First-principles data

With MACE-MPA-0 (machine-learned potential), we obtain for rhombohedral BiAg3O3 (R3c, rhombohedral) a volume per atom of 18 Å³/atom. In experiments on BiAg3O3 (I41), the volume is 15.83 Å³/atom (diffraction).
Calculations on CsSrCl3 (Cmcm) (-0.75% biaxial strain in the (100) plane) with SevenNet-l3i5+D3(BJ) (machine-learned potential) yield a volume per atom of 34 Å³/atom.
Calculations on GeSiO4 (P21) with DFT-PBEsol yield a volume per atom of 16 Å³/atom.
With DFT-PBE, we obtain for cubic Sr (Fm-3m, cubic) a volume per atom of 55 Å³/atom. Experiment gives it a volume of 56.32 Å³/atom (diffraction).
Calculations on ZrTiO4 (P-4m2) with DFT-r2SCAN yield a volume per atom of 11 Å³/atom.
Calculations on tetragonal MgKCsSe2 (P-4m2, tetragonal) with MACE-MPA-0 (machine-learned potential) yield a volume per atom of 36 Å³/atom.
Calculations on InB3Sb4 (Pmm2) with DFT-PBE yield a volume per atom of 22 Å³/atom.
With DFT-PBEsol, we obtain for L12 NbZn3 (Pm-3m) a volume per atom of 15 Å³/atom. As measured, NbZn3 (Pm-3m) has a volume of 15.22 Å³/atom (diffraction).
Calculations on monoclinic ZrHfCl8 (P2, monoclinic) (+1.5% (001) biaxial strain) with PBE+D3(BJ) yield a volume per atom of 28 Å³/atom.
Calculations on orthorhombic SiGe (Iba2, orthorhombic) with GFN1-xTB (tight binding) yield a volume per atom of 21 Å³/atom.
Calculations on TiNbGe2 (Cmmm) (-1.5% biaxial strain in the (001) plane) with DFT-PBE yield a volume per atom of 16 Å³/atom.
With DFT-PBEsol, we obtain for AgMg3 (P63/mmc) a volume per atom of 19 Å³/atom.